Calculated properties

Formula, Space group, Theory, E_f [eV/atom], lab value
tetragonal NbPt6Cd, P4/mmm, r²SCAN, -0.56, -
cubic ScPt7, Fm-3m, r²SCAN, -0.55, -
Th3GeO8, I-42m, r²SCAN, -3.53, -
B2 barium sulphide, -, r²SCAN+rVV10, -2.29, "BaS (Fm-3m): formation enthalpy = -459 kJ/mol (298 K, thermochemical tables)"
cubic Mg3HgS4, P-43m, r²SCAN+rVV10, -1.28, -
tetragonal Ca4ZnO5, I4, r²SCAN+rVV10, -2.90, -
orthorhombic MgIn2GeN4, Pmn2_1, r²SCAN, -0.40, -
tetragonal Y2CoAl4Ge2, I4/mmm, r²SCAN, -0.68, -
monoclinic V15AgC8, Cm, r²SCAN, -0.41, -
K2SnO2, P-1, r²SCAN+rVV10, -1.60, -
tetragonal AgGa2AsSe2, I-4m2, r²SCAN+rVV10, -0.46, -
hexagonal Zr10In3Bi3, P-62m, r²SCAN, -0.43, -
tetragonal Cu2ZnSnS4 (copper zinc tin sulfide), I-4, HSEsol, -0.61, formation enthalpy = -467.6 kJ/mol
triclinic Ag8Cu8Zn7HfSn8Se32, P1, r²SCAN+rVV10, -0.43, -
HgZn16Be15Se32, I-4, B3LYP, -0.91, -
rhombohedral Cd4ZnO5, R3m, r²SCANh, -1.22, -
trigonal Mg2In2S5, P3m1, r²SCAN+rVV10, -1.09, -
Sr3AlSbO7, I4mm, r²SCAN, -2.77, -
orthorhombic SrPdIn, Pnma, r²SCAN+rVV10, -0.71, -
cubic Sr16CrGe15O48, Fm-3m, r²SCANh, -2.46, -
ScGe, Cmcm, r²SCAN, -0.90, -
rhombohedral Zr3N2, R-3c, r²SCAN, -1.58, -
tetragonal Cd4MnTeSe4, I-4, r²SCAN+rVV10, -0.71, -
tetragonal CuHg2GaS4, I-42m, r²SCAN+rVV10, -0.44, -